DFT results

HSE06 predicts that a freestanding sheet of CeTe3 (cerium tritelluride) (strained +2% along both in-plane axes) has a net magnetization of 0.21 Bohr magnetons per atom.

PBE predicts that rhombohedral Li4Mg2PbSn [R-3m] (uniaxial strain ∥ [0001]: -3%) has a computed bandgap of 0.00 eV.

PBE+D3(BJ) gives rhombohedral ordered AlTe0.5Se0.5 [R3m] a mean atomic volume of 27.4 Å3/atom.

PBEsol predicts that rhombohedral As2B5P3 [R3m] has an orientationally averaged effective hole mass (harmonic average) of 0.276 m_0.

PW91 predicts that cubic Fe3Pd [Pm-3m] (remark: not the ground state; doubtful) has a mean atomic volume of 13.0 Å3/atom.

PBEsol predicts that monoclinic ordered Ga0.75Al0.25As0.75Sb0.25 [Cm] has a lattice constant a of 13.55 angstrom, a lattice parameter b of 4.090 angstrom, a c-axis lattice parameter of 7.078 angstrom, a density of 5.011 g/cm³, an average nearest-neighbor distance ⟨d_NN⟩ of 2.471 angstrom and a conventional-cell β of 100.1 deg.

PBE+D3(BJ) gives trigonal PtSe4Zr [P-3m1] (uniaxial strain ∥ [11-20]: -1%) a mean atomic volume of 22.1 Å3/atom.

GW (G0W0 from PBE) predicts that cubic gallium phosphide (+1.6% equibiaxial strain in (001)) has a computed E_g^dir of 2.163 eV. In the lab, unstrained GaP (F-43m) shows a smallest direct gap of 2.89 eV.

HSE06 predicts that monoclinic ordered Zr0.5Hf0.5O2 [P2_1/c] has a computed bandgap of 5.41 eV.

PBEsol predicts that orthorhombic HfSiO4 (hafnium silicate) [Cmmm] (under 3 GPa) has a mean atomic volume of 10.0 Å3/atom. When HfSiO4 (I41/amd) at ambient pressure is measured, the volume is 10.73 Å³/atom (diffraction).

PET-OMat-S (machine-learned potential) gives orthorhombic NbW2 [Fmmm] a heat of formation of -0.04 eV/atom.

PBE predicts that FeMnPtNi [Pmmm] has a net magnetization of 0.00 Bohr magnetons per atom.

PET-OMat-S (machine-learned potential) gives tetragonal CuInSn [I4mm] a heat of formation of 0.08 eV/atom.

EAM (force field) gives monoclinic Al2CuNi [P2/m] (remark: doubtful: it relaxed to a cell whose proportions differ from the given one's by over 8%) a lowest q = 0 optical phonon frequency ν_opt (minus sign if imaginary) of 83.03 cm^-1.

SevenNet-0 (machine-learned potential) gives trigonal Al6Co2Ni [P-3m1] a lowest q = 0 optical phonon frequency ν_opt (minus sign if imaginary) of 100.7 cm^-1.

PBEsol predicts that orthorhombic ordered InSbP0.5As1.5 [Pmm2] (lattice parameters set to In2Al2PAs3 values) has an average nearest-neighbor distance ⟨d_NN⟩ of 2.605 angstrom and a ⟨d⟩ from the Sb site to its 4 NNs of 2.667 angstrom.

PBE+U gives monoclinic Cu2Fe2Li4O7 [C2/c] a lattice constant a of 10.16 angstrom, a lattice parameter b of 5.890 angstrom, a c-axis lattice parameter of 9.929 angstrom and a conventional-cell β of 101.0 deg.

WC gives a freestanding sheet of Bi2PbTe4 an ionization potential (IP) of 5.42 eV.

MACE-MPA-0 (machine-learned potential) gives monoclinic Cu2GeO2 [C2/c] a bulk modulus B of 57 GPa.

PET-OMat-S (machine-learned potential) gives tetragonal ordered Mg0.5Zn0.5Se [P4/mmm] a mean atomic volume of 20.2 Å3/atom.

RPBE predicts that CoAg [P-6m2] has a net magnetization of 0.92 Bohr magnetons per atom.

optB88-vdW gives Pb3S2Se [P-3m1] (remark: without LO-TO splitting) a top zone-centre optical mode of 229 cm^-1.

PBE0@PBE gives monoclinic ordered Cd0.25Mg0.5Zn0.25S0.75Se0.25 [Cm] (+2.4% equibiaxial strain in (001)) a computed E_g^dir of 3.587 eV.

LDA predicts that trigonal LaScO3 (lanthanum scandate) [P3m1] has a computed bandgap of 2.94 eV. Experiment gives LaScO3 (Pnma) a band gap of 6.0 eV (onset of optical conductivity).

r2SCAN predicts that KFeCl4 [P21/c] (no spin) has a lattice constant a of 7.414 angstrom, a lattice parameter b of 9.406 angstrom, a c-axis lattice parameter of 11.37 angstrom, a density of 2.422 g/cm³ and an average nearest-neighbor distance ⟨d_NN⟩ of 2.294 angstrom.

HSE06@PBE gives orthorhombic HfO4Sn [Cmmm] (uniaxial strain ∥ [001]: +2.4%) a computed bandgap of 4.05 eV.

GFN1-xTB (tight binding) gives rhombohedral ordered Si0.5Ge0.5 [R-3m] a lowest q = 0 optical phonon frequency ν_opt (minus sign if imaginary) of 69.68 cm^-1.

PBE predicts that trigonal ordered Sc0.5Ga0.5N [P3m1] (remark: without LO-TO splitting) has a top zone-centre optical mode of 601 cm^-1.

WC gives rhombohedral Hg4Sb [R-3m] a DOS near E_F (about ±0.2 eV) of 0.371 states/eV per atom.

PBE predicts that orthorhombic ordered Mg0.25Cd0.5Hg0.25S [Amm2] has an orientationally averaged effective hole mass (harmonic average) of 0.295 m_0, a VRH shear modulus G of 17.30 GPa and a VRH-averaged elastic modulus E of 46.83 GPa.

revPBE predicts that monoclinic Ag3AuCu2Sn2 [Pm] has a DOS near E_F (about ±0.2 eV) of 0.265 states/eV per atom.

MACE-MPA-0 (machine-learned potential) predicts that FeCoO2 [P3m1] has a VRH shear modulus G of 50.12 GPa, a VRH-averaged elastic modulus E of 137.1 GPa, a second-order elastic constant C11 of 253.6 GPa, a second-order elastic constant C12 of 130.4 GPa, a second-order elastic constant C13 of 122.7 GPa and a second-order elastic constant C33 of 300.3 GPa.